{"formula": "O1-NiO₂", "sg": "P3̄m1", "case": "+1.6% strain applied along the [11̄00] axis", "xc": "optB88-vdW", "remark": "doubtful: it relaxed to a cell whose proportions differ from the given one's by over 8%", "CBM effective mass [m0]": 0.77}
{"formula": "AlB₆As₇", "sg": "R3", "xc": "GFN1-xTB (tight binding)", "isotropic shear modulus μ (Hill approximation) [GPa]": 98.86, "modulus of elasticity (Hill average) [GPa]": 239.2, "C11 [GPa]": 279.2, "C12 [GPa]": 68.93, "C13 [GPa]": 59.67}
{"formula": "MnV₂S₂Se₂", "sg": "C2/m", "case": "parallel spins", "xc": "HSE12s", "computed energy gap [eV]": 0.00}
{"formula": "MnIr₂In₄", "sg": "R3̄m", "xc": "DFT-PBEsol", "remark": "not the ground state", "lowest zone-center optical phonon frequency (negative if imaginary) [cm⁻¹]": 55.68}
{"formula": "Y4PSb3", "sg": "Cmmm", "xc": "SCAN+rVV10", "electronic DOS in a window of about ±0.2 eV centered on the Fermi energy [states/eV per atom]": 0.118}
{"formula": "PdGe", "sg": "Cmcm", "case": "cell parameters taken from PdSb", "xc": "DFT-PBEsol", "bulk elastic modulus [GPa]": 42}
{"formula": "C3H8ClNO4", "sg": "P21/c", "case": "at 4 GPa", "xc": "r²SCAN+D3(BJ)", "atomic volume [Å³ per atom]": 7.7, "observed": "C3H8ClNO4 (P21/c) at ambient pressure: volume 9.71 Å³/atom (293 K, diffraction)"}
{"formula": "In₂Hf₂O₇", "sg": "C2/m", "xc": "G0W0+BSE", "RI at 589 nm (incl. excitons)": 1.930}
{"formula": "Co2PtPd", "sg": "P4/mmm", "case": "-1% uniaxial strain along [001]", "xc": "DFT-PBEsol", "computed energy gap [eV]": 0.00}
{"formula": "Mg3CdF8", "sg": "Cmmm", "case": "-1.5% biaxial strain in the (100) plane", "xc": "DFT-PBEsol", "remark": "without LO-TO splitting", "highest-frequency Γ mode without LO–TO splitting [cm⁻¹]": 541}
{"formula": "FeBr4", "sg": "I-42m", "xc": "r²SCAN+D3(BJ)", "C13 [GPa]": 11.43, "C33 [GPa]": 17.63, "C44 [GPa]": 3.63, "maximum site-projected spin moment [μ_B]": 3.540, "Poisson's ratio (Hill)": 0.386}
{"formula": "C₂₂H₁₈B₂", "sg": "P2₁/c", "case": "under 4 GPa pressure", "xc": "r²SCAN+D4", "atomic volume [Å³ per atom]": 7.6, "observed": "C22H18B2 (P21/c) at ambient pressure: volume 9.31 Å³/atom (108 K, diffraction)"}
{"formula": "Hf₅Ni₃", "sg": "P4/mmm", "xc": "DFT (r2SCAN)", "heat of formation [eV atom⁻¹]": -0.33}
{"formula": "HgGaN3O6", "sg": "R3", "xc": "hybrid DFT (HSE06)", "computed energy gap [eV]": 2.64}
{"formula": "alpha-GeSe", "sg": "Pnma", "case": "under 2 GPa pressure", "xc": "SCAN", "computed energy gap [eV]": 0.78, "observed": "GeSe (Pnma) at ambient pressure: band gap 1.08 eV (powder, optical reflectance)"}
{"formula": "ScSb₃Se₄Te₂", "sg": "Cm", "case": "-2% strain applied along the [010] axis", "xc": "revPBE0", "computed energy gap [eV]": 1.53}
{"formula": "CsMnBr₃", "sg": "Pm3̄m", "case": "cell parameters taken from CsMnCl₃", "xc": "GAM", "net spin moment [μB/atom]": 0.00}
{"formula": "LuBiC₃N₆", "sg": "R3", "case": "under biaxial strain of -1% in the (0001) plane", "xc": "DFT (r2SCAN)", "energy difference ΔE with respect to the unstrained lattice [meV atom⁻¹]": 1.182, "average in-plane stress (tensile positive) [GPa]": -0.855}
{"formula": "YUO₄", "sg": "P4/mmm", "case": "+2.4% (001) biaxial strain, out-of-plane dimension fixed", "xc": "hybrid DFT (HSE06)", "net spin moment [μB/atom]": 0.17}
{"formula": "GdCo₂Ge₂", "sg": "I4/mmm", "case": "sheared by +4.5% between the [001] and [100] axes", "xc": "WC", "electronic DOS in a window of about ±0.4 eV centered on the Fermi energy [states/eV per atom]": 0.730, "maximum site-projected spin moment [μ_B]": 6.954}
{"formula": "C₆H₁₂Se₂", "sg": "P1̄", "xc": "r²SCAN+D3(BJ)", "remark": "doubtful", "hole conductivity effective mass (directional harmonic mean) [m0]": 4.085}
{"formula": "MnSn2", "sg": "I4/mcm", "case": "+1.2% biaxial strain in the (110) plane", "xc": "DFT-PBEsol", "atomic volume [Å³ per atom]": 19.1, "observed": "unstrained MnSn2 (I4/mcm): volume 19.94 Å³/atom (157 K, diffraction)"}
{"formula": "PbI₂", "sg": "Pnma", "xc": "DFT (r2SCAN)", "hole conductivity effective mass (directional harmonic mean) [m0]": 1.326, "isotropic shear modulus μ (Hill approximation) [GPa]": 4.11, "modulus of elasticity (Hill average) [GPa]": 10.96, "Poisson's ratio (Hill)": 0.332, "speed of sound (longitudinal, polycrystalline) [km/s]": 1.712, "observed": "PbI2 (CdI2 type, P-3m1): shear modulus 6.59 GPa (298 K, Hill average of single-crystal elastic constants, Brillouin scattering), Poisson's ratio 0.313 (298 K, Hill average from single-crystal constants, Brillouin scattering), longitudinal speed of sound 1.975 km/s (298 K, Hill average of single-crystal elastic constants, Brillouin scattering)"}
{"formula": "nickelphosphide (Ni₃P)", "case": "+1.2% strain applied along the [001] axis", "xc": "MACE-MPA-0 (machine-learned potential)", "energy difference ΔE with respect to the unstrained lattice [meV atom⁻¹]": 0.686, "stress along the uniaxial loading direction (positive for tension) [GPa]": 1.647}